Simulation summary

Q: What does r²SCAN give for Cs4Ge(P2Se6)2 (Pca21, no. 29)?
A: The lattice constant a is 14.762 Å, the lattice constant b is 7.733 Å and the lattice constant c is 25.021 Å.
When it is measured, a = 14.327, b = 7.62, c = 24.63 Å (293 K, diffraction, on the paper's own axes).

Q: What does PBE+D3 give for M'-YTaO4 (P2/c, no. 13)?
A: The lattice constant a is 5.121 Å, the lattice constant b is 5.462 Å, the lattice constant c is 5.311 Å and the cell angle β is 96.53 degrees.
Experimentally, YTaO4 (P2/c) has a = 5.109, c = 5.296 Å (powder, synchrotron X-ray diffraction, on the paper's own axes).